First-principles data

With r²SCAN, we obtain for a sheet of WS2 (+2% biaxial strain in its plane) a strain energy Es of 12.92 meV/atom and an avg. in-plane σ2D (tension > 0) of 3.562 N/m.

Calculations on tantalum titanium silicide (TaTi3Si4) (No. 47) (+1% biaxial strain in the (100) plane, other dimensions held) with GGA-PBE yield a DOS near EF (about ±0.2 eV) of 0.629 states/eV per atom, a strain energy Es of 2.603 meV/atom and a mean in-plane stress (negative in compression) of 2.984 GPa.

With Stillinger-Weber (force field), we obtain for wurtzite ZnSe (P63mc) (+1.5% biaxial strain in the (0001) plane) a cell volume per atom of 23.2 Å³/atom. In the lab, unstrained ZnSe (P63mc) shows a volume of 22.39 Å³/atom (diffraction).

Calculations on a two-dimensional structure of VTaAs2Br2 (-0.5% biaxial strain in its plane) with GGA-PBEsol yield an average nearest-neighbor distance ⟨dNN⟩ of 2.520 Å, an out-of-plane distance between the outermost atoms of 3.390 Å, a min. V–1NN distance of 2.481 Å and a distance from vanadium to the furthest atom in its first coordination sphere of 2.577 Å.

Calculations on ScCuZn (Cmcm) with AM05 (remark: doubtful: it includes the strain energy of another functional's geometry) yield an E_f of -0.30 eV/atom.

Calculations on intermetallic InAuPdSn (No. 216) with GGA-PBE yield a calculated E_gap of 0.00 eV.

With GGA-PBE, we obtain for intermetallic Ni3AgZn4 (No. 65) a DOS near EF (about ±0.2 eV) of 0.446 states/eV per atom.

With GGA-PBE, we obtain for lanthanum copper silicide (LaCu2Si2) (No. 139) (+4.5% uniaxial strain along [110], other dimensions held) a DOS near EF (about ±0.2 eV) of 0.304 states/eV per atom.